Calculated properties

formula  symmetry  system  method  remark  volume [Å³/atom]  measured
InGaAl₂N₄ (indium gallium aluminum nitride)  No. 40  -  DFT-PBE  -  12.1  -
CdAl₂O₄ (cadmium aluminum oxide)  No. 74  -  DFT-PBEsol  -  10.6  -
Pb₂SnS₂Te  No. 71  -1.5% biaxial strain in the (001) plane  DFT-PBE  -  28.3  -
ZrTi₄N₅ (zirconium titanium nitride)  No. 139  -  GFN1-xTB (tight binding)  -  9.4  -
Ba2HfRuO6  Fm-3m  +1.5% uniaxial strain along [001]  DFT-PBEsol  -  13.4  -
BN  No. 216  -2% biaxial strain in the (001) plane  DFT-PBE  -  5.8  unstrained BN (F-43m): volume = 5.91 Å³/atom (diffraction)
Hg2SSe  P3m1  -  PET-MAD-S 1.6 (machine-learned potential)  -  27.9  -
Sr₂TiSnO₆ (strontium titanium tin oxide)  No. 225  +1% biaxial strain in the (110) plane  DFT-PBE  -  13.2  -
PtS₂ (platinum sulfide)  No. 164  +1% biaxial strain in the (0001) plane  PET-MAD-S 1.6+D3(BJ) (machine-learned potential)  doubtful: it relaxed to a cell whose proportions differ from the given one's by over 8%  18.6  unstrained PtS2 (P-3m1): volume = 18.26 Å³/atom (diffraction)
Mg₃ZnSe₄ (magnesium zinc selenide)  No. 187  -  MACE-MPA-0 (machine-learned potential)  -  24.7  -
Sc₂PCl  No. 69  at 3 GPa  SevenNet-l3i5 (machine-learned potential)  -  19.6  -
HfSi₃CGe₃  No. 25  -2% biaxial strain in the (100) plane  PET-MAD-S 1.6 (machine-learned potential)  -  19.1  -